{"compound": "cubic KCuF3", "system": "neutral F vacancy defect (Vac_F), 40 atoms/cell", "method": "HISS", "electronic density of states near the Fermi level (within about 0.4 eV) [states/eV per atom]": 0.260}
{"compound": "Ti3Ni", "system": "(001)-oriented slab, thickness ≈ 8 Å", "method": "HISS", "calculated band gap [eV]": 0.00}
{"compound": "monoclinic MoGe2O6", "space_group": "C2/c", "system": "(0 0 1) face, d_slab = 5.3 Å", "method": "PBEsol", "surface formation energy [J m-2]": 0.24}
{"compound": "MnNbO4", "space_group": "I-4m2", "method": "PET-OMat-S (machine-learned potential)", "remark": "doubtful: it relaxed to a cell whose proportions differ from the given one's by over 8%", "incompressibility [GPa]": 153}
{"compound": "paolovite (Pd2Sn)", "system": "(0 1 0) face, d_slab = 4.3 Å", "method": "r²SCAN", "mean NN distance [angstrom]": 2.719, "separation of the film's two opposite outermost atomic planes [angstrom]": 2.575, "minimum distance between any two atoms [angstrom]": 2.677}
{"compound": "HfZr2S2Te2Se2", "space_group": "Cm", "method": "optB88-vdW", "remark": "doubtful: it includes the strain energy of another functional's geometry", "formation enthalpy [eV/atom]": -1.42}
{"compound": "IrSn2", "space_group": "Fm-3m", "method": "AM05", "electronic density of states near the Fermi level (within about 0.4 eV) [states/eV per atom]": 0.451}
{"compound": "orthorhombic Li2SnO3", "space_group": "Cmc2_1", "system": "(1 0 0) face, d_slab = 15.1 Å", "method": "PBEsol", "ionisation energy [eV]": 6.20}
{"compound": "tetragonal Cu2ZnAlTe4", "space_group": "I-42m", "system": "neutral Al vacancy defect (Vac_Al), 32 atoms/cell", "method": "r²SCAN", "mean radial displacement of the defect's first coordination shell (positive outward) [angstrom]": -0.138, "maximum host-atom displacement [angstrom]": 0.139}
{"compound": "tetragonal SrMgLaIn", "space_group": "P4mm", "system": "(1 1 0) face, d_slab = 13.9 Å", "method": "PBEsol", "electronic density of states near the Fermi level (within about 0.2 eV) [states/eV per atom]": 0.977}
{"compound": "Sr2MnSi2O7 melilite", "system": "neutral Cu in an interstitial position (Cu_i), 48 atoms/cell", "method": "PBEsol+DMFT", "maximum long-time d-shell magnetic moment in the paramagnetic phase [Bohr magnetons]": 4.831, "maximum short-time (τ = 0) d-shell moment [Bohr magnetons]": 4.848}
{"compound": "rhombohedral InGa3Al4P8", "space_group": "R3m", "method": "B3LYP", "calculated largest energy gap near the Fermi level [eV]": 2.481, "calculated energy gap between occupied and unoccupied states [eV]": 2.481}
{"compound": "2H-WS2", "space_group": "P63/mmc", "system": "sheet, 3 layers", "experiment": "WS2 (R3m): electron affinity = 3.62 eV (film, 1 layer, inverse photoemission with UPS)", "method": "HSE06@PBE", "electron affinity [eV]": 3.63}
{"compound": "rhombohedral Hf2Mn3Fe", "space_group": "R-3m", "method": "r²SCAN", "electronic density of states near the Fermi level (within about 0.4 eV) [states/eV per atom]": 0.841, "spin polarisation near the Fermi level [%]": 25.11, "largest local magnetic moment (spin contribution) [Bohr magnetons]": 2.002}
{"compound": "rhombohedral Zr2TaSe6", "space_group": "R-3", "method": "HSE12s", "electronic density of states near the Fermi level (within about 0.4 eV) [states/eV per atom]": 0.341}
{"compound": "rhombohedral MgSc2Pd4Sn", "space_group": "R-3m", "system": "(11-20) face, d_slab = 6.8 Å", "method": "vdW-DF2", "vacuum work function [eV]": 4.33}
{"compound": "trigonal Cd2ZnSe3", "space_group": "P3m1", "system": "Ag-for-Cd substitution (Ag_Cd) (site 2 of 2), 1 of 8 replaced", "method": "PBEsol", "remark": "doubtful: the moment doesn't fit the electron count, so bands are partly filled on this k-mesh", "total spin magnetic moment of the cell [Bohr magnetons]": 0.545, "largest local magnetic moment (spin contribution) [Bohr magnetons]": 0.078}
{"compound": "τ-MnAl", "space_group": "P4/mmm", "system": "Sb substituting for Mn, 1 in 16", "method": "PBEsol", "substitution energy E_sub [eV]": 2.18}
{"compound": "rhombohedral CoCu6", "space_group": "R-3m", "method": "optB88-vdW", "electronic density of states near the Fermi level (within about 0.4 eV) [states/eV per atom]": 0.500, "spin polarisation near the Fermi level [%]": -35.62, "largest local magnetic moment (spin contribution) [Bohr magnetons]": 1.451}
{"compound": "MoAl5", "space_group": "R-3c", "system": "Li substituting for Mo, 1 in 8", "method": "LDA", "electronic density of states near the Fermi level (within about 0.4 eV) [states/eV per atom]": 0.302}
{"compound": "tetragonal CaPdPtGe2", "space_group": "P4/nmm", "system": "(1 0 0) face, d_slab = 8.6 Å", "method": "r²SCAN", "vacuum work function [eV]": 4.13}
{"compound": "tetragonal Ca5GaGe2", "space_group": "I4/mcm", "system": "neutral Ga vacancy defect (Vac_Ga), 32 atoms/cell", "method": "PBEsol", "electronic density of states near the Fermi level (within about 0.4 eV) [states/eV per atom]": 0.602}
{"compound": "Ge3Si", "space_group": "Pmm2", "system": "(010) surface, 13.0 Å film, hydrogen-capped", "method": "HSE12s", "calculated minimum direct band gap [eV]": 1.061}
{"compound": "Ti3VRu8Ni4", "space_group": "I4/mmm", "method": "r²SCAN", "mean atomic volume [Å³ per atom]": 13.0}